compound; symmetry; case; method; remark; result; measured
MgZnO2; P-6m2; -; HSE06@PBE; -; calculated VBM–CBM gap 3.01 eV; MgZnO2 (alloy, P63mc): band gap = 4.5 eV (film)
Ag2SnV3O8; Cc; -; PBE+U; -; calculated Eg sampled on the k-grid (possibly larger than the full-zone gap, set to 0 when less than 0.1 eV) 1.12 eV; -
Fe₆GaSn; #187; under an applied pressure of 5 GPa; PBEsol; -; "electronic density of states near the Fermi level (within about 0.2 eV) 0.571 states/eV per atom; DOS spin polarization near EF -28.90 %; maximum spin magnetic moment on a single atom 2.202 Bohr magnetons"; -
Zr₂CN; #123; -; LDA; -; electronic density of states near the Fermi level (within about 0.4 eV) 0.248 states/eV per atom; -
NaTaS₃; #161; -; PBEsol; -; effective mass of electrons 0.51 m0; -
beta-tin Ge; I41/amd; -; PBE; -; electronic density of states near the Fermi level (within about 0.4 eV) 0.388 states/eV per atom; -
CsNaH₂O₂; #6; -; PBEsol; without LO-TO splitting; top zone-centre optical mode 3730 cm^-1; -
BaCoSO; #63; biaxially strained by +2% in the (100) plane; PBE; -; "electronic density of states near the Fermi level (within about 0.2 eV) 0.520 states/eV per atom; DOS spin polarization near EF -96.00 %; maximum spin magnetic moment on a single atom 2.221 Bohr magnetons; E(ε) − E(0) 5.864 meV per atom; ⟨σ∥⟩ (tension positive) 2.432 GPa"; unstrained BaCoSO (orthorhombic, BaZnSO type, Cmcm): ordered moment = 3.017 μB (single crystal, for Co, 100 K, neutron Laue diffraction refinement)
CeFeCoGe₂; #119; biaxially strained by +2% in the (001) plane; PBEsol; -; "unit-cell parameter a 4.078 angstrom; lattice parameter c 9.725 angstrom; density 8.218 g cm⁻³; average distance from each atom to its closest neighbor 2.502 angstrom; shortest Ce–neighbor distance in the first coordination shell 3.158 angstrom; maximum distance from Ce to its first-shell neighbors 3.173 angstrom"; -
PdWSe₄; #10; -; rev-vdW-DF2; -; calculated VBM–CBM gap 0.00 eV; -
Ca₂TiSnO₆; #225; -; MACE-MPA-0+D3(BJ) (machine-learned potential); without LO-TO splitting; top zone-centre optical mode 861 cm^-1; -
NbFeSb; F-43m; -; LDA; -; "polycrystalline shear modulus in the Voigt-Reuss-Hill approximation 93.42 GPa; E_VRH 242.5 GPa; elastic tensor component C11 364.6 GPa; elastic tensor component C12 117.9 GPa; elastic tensor component C44 77.48 GPa"; -
SnSi₅Ge₆; #5; biaxially strained by -2% in the (010) plane; PBE; -; calculated VBM–CBM gap 0.35 eV; -
CdO (cadmium oxide); -; sheet; revPBE; -; ionization potential 3.71 eV; -
LaAsIn2O6; P-3m1; -; MACE-MPA-0+D3(BJ) (machine-learned potential); -; atomic volume 14.7 Å³ per atom; -
Mg₃SSe₂; #164; -; r2SCAN; -; ΔEf -1.52 eV atom⁻¹; -